WMo3S4Te4 [Pm, No. 6] was studied in r2SCAN+D3(BJ), where its unit-cell edge length a equals 6.028 angstrom, its length of lattice vector b equals 3.330 angstrom, its lattice constant c equals 13.01 angstrom, its density ρ equals 7.089 g/cc, its average nearest-neighbor distance ⟨dNN⟩ equals 2.525 angstrom and its ∠(a, c) of the conventional cell equals 95.27 °.
In4Se3S [P3m1, No. 156] ((0001) biaxial strain, ε = -1%) was studied in PBE+D3(BJ), where its atomic volume equals 28 Å^3/atom.
ceria (CeO2) [Fm-3m, No. 225] was studied in HSE, where its calculated minimum direct band gap equals 3.631 eV. Experiment gives it a smallest direct gap of 3.37 eV (fluorite, powder, diffuse reflectance).
BaLuO2I [Cmcm, No. 63] was studied in GGA-PBEsol, where its total (electronic + ionic) dielectric constant equals 13.
Within GW (G₀W₀@PBE), CsRbCl2 [P-3m1, No. 164] is found to have a calculated Eg of 7.6 eV.
Ga3Al3N5P [Cm, No. 8] ((001) biaxial strain, ε = +3%) was studied in GGA-PBEsol (remark: doubtful: the gap is so narrow that the bands may be crossed or inverted), where its calculated minimum direct band gap equals 0.045 eV.
FeNiB2 [I-4m2, No. 119] was studied in SCAN, where its net magnetization equals 0.4 Bohr magnetons per atom.
Sc6Cr2CN [Fm-3m, No. 225] was studied in GGA-PBE, where its density ρ equals 3.639 g/cc, its average nearest-neighbor distance ⟨dNN⟩ equals 2.433 angstrom, its unit-cell edge length a equals 9.002 angstrom and its mean distance d_avg of the 12 nearest atoms from the Cr site equals 3.183 angstrom.
RbCl [Fm-3m, No. 225] (in the unit cell of RbBr) was studied in GW (G₀W₀@PBE), where its calculated Eg equals 7.5 eV. Measurements on unstrained RbCl (NaCl structure, Fm-3m) find a band gap of 8.35 eV.
Within GGA-PBEsol, CaSe3 [Pmm2] is found to have an average band velocity magnitude at EF of 13.25 10⁵ m/s.
InAlBi2 [P3m1, No. 156] (in the unit cell of InAlSb2) was studied in PET-OMAD-S (machine-learned potential), where its compression modulus equals 56 GPa.
TiSnSi2O8 [P3, No. 143] (ordered, space group P3, 100% unlike pairs) was studied in HSE, where its calculated Eg equals 4.8 eV.